| Formula | Space group | System | Functional | Remark | Result | experimental value |
|---|---|---|---|---|---|---|
| UReB3 | P6_3/mmc | +3.6% isotropic strain within the (0001) plane | r2SCAN+SOC | - | near-Fermi-level density of states (DOS, window half-width ≈ 0.2 eV) 0.952 states/eV per atom; elastic strain energy 55.38 meV atom⁻¹; mean biaxial stress (tension positive) 20.12 GPa | - |
| HfV2NiSi4 | Pm | - | LAK | - | near-Fermi-level density of states (DOS, window half-width ≈ 0.2 eV) 0.544 states/eV per atom | - |
| ordered Fe3Sn0.5Ge0.5 | P4/mmm | at the lattice parameters of Fe6GaGe | GAM | - | near-Fermi-level density of states (DOS, window half-width ≈ 0.2 eV) 0.476 states/eV per atom; spin polarization around the Fermi energy -20.74 %; largest atomic spin magnetic moment 2.653 μB | - |
| Hf5MoCo4 | P4/mmm | +4.5% shear strain between [100] and [001] | r2SCAN+rVV10 | - | near-Fermi-level density of states (DOS, window half-width ≈ 0.2 eV) 0.576 states/eV per atom; spin polarization around the Fermi energy 31.32 %; largest atomic spin magnetic moment 1.415 μB | - |
| ZrTa5C4 | P3m1 | - | MS1 | - | near-Fermi-level density of states (DOS, window half-width ≈ 0.2 eV) 0.549 states/eV per atom | - |
| C49 ZrSi2 | - | uniaxial [100] strain of +2.25%, laterally clamped | r2SCAN | doubtful: the k-mesh, or the interpolation on it, may be too coarse | near-Fermi-level density of states (DOS, window half-width ≈ 0.2 eV) 0.256 states/eV per atom | - |
| Hf3Ta2Co2 | C2/m | - | PBEsol | - | near-Fermi-level density of states (DOS, window half-width ≈ 0.2 eV) 0.813 states/eV per atom | - |
| alpha-Sr2VO4 | - | (100) in-plane biaxial strain of -1.5%, no out-of-plane cell relaxation | r2SCAN | - | near-Fermi-level density of states (DOS, window half-width ≈ 0.2 eV) 0.277 states/eV per atom; spin polarization around the Fermi energy 94.69 %; largest atomic spin magnetic moment 0.983 μB; elastic strain energy 7.094 meV atom⁻¹; mean biaxial stress (tension positive) -5.626 GPa | - |
| Ti5TaSb2 | P-4m2 | ε_[001] = -2%, uniaxial | AM05 | doubtful: the average over energy may be far from the value at the Fermi level itself, and can even change the other way | near-Fermi-level density of states (DOS, window half-width ≈ 0.2 eV) 1.558 states/eV per atom | - |
| D019 Fe3Ga | P63/mmc | - | MS-PBEl | - | near-Fermi-level density of states (DOS, window half-width ≈ 0.2 eV) 0.540 states/eV per atom; spin polarization around the Fermi energy -45.22 %; largest atomic spin magnetic moment 2.307 μB | Fe3Ga (Fm-3m): ordered moment 2.5 μB (for Fe) |
| K2NaUF6 | Fm-3m | - | SOGGA | doubtful | near-Fermi-level density of states (DOS, window half-width ≈ 0.2 eV) 0.931 states/eV per atom; spin polarization around the Fermi energy 94.09 % | - |
| V3Mn4Ga | Pmmm | - | rVV10 | doubtful | near-Fermi-level density of states (DOS, window half-width ≈ 0.2 eV) 0.603 states/eV per atom; spin polarization around the Fermi energy -65.34 %; polycrystalline shear modulus in the Voigt-Reuss-Hill approximation 106.8 GPa; Young's modulus (Voigt–Reuss–Hill average) 273.1 GPa; largest atomic spin magnetic moment 0.982 μB; E_MAE (easy axis > 0) -0.007 meV atom⁻¹ | - |
| LaFeO3 | P4/mbm | - | PBEsol | - | near-Fermi-level density of states (DOS, window half-width ≈ 0.2 eV) 0.531 states/eV per atom; spin polarization around the Fermi energy -64.66 %; largest atomic spin magnetic moment 2.454 μB | LaFeO3 (orthorhombic perovskite, Pnma): ordered moment 4.6 μB (for Fe) |
| MoRu2 | C2/m | ε_[100] = +1%, uniaxial | PBEsol | - | near-Fermi-level density of states (DOS, window half-width ≈ 0.2 eV) 0.833 states/eV per atom; elastic strain energy 1.835 meV atom⁻¹; longitudinal stress in uniaxial tension (+) or compression (−) 4.164 GPa | - |
| Cr3W2 | C2/m | - | r2SCAN | - | near-Fermi-level density of states (DOS, window half-width ≈ 0.2 eV) 0.583 states/eV per atom; polycrystalline shear modulus in the Voigt-Reuss-Hill approximation 133.5 GPa; Young's modulus (Voigt–Reuss–Hill average) 346.6 GPa; Poisson's ratio ν_H in the Hill approximation 0.298; longitudinal acoustic velocity (polycrystalline average) 5.964 km s⁻¹; S-wave velocity of the polycrystalline material 3.198 km s⁻¹ | - |
| NbW3Mo | Fmm2 | uniaxial [010] strain of +3%, laterally clamped | r2SCAN | - | near-Fermi-level density of states (DOS, window half-width ≈ 0.2 eV) 0.425 states/eV per atom; longitudinal stress in uniaxial tension (+) or compression (−) 11.84 GPa | - |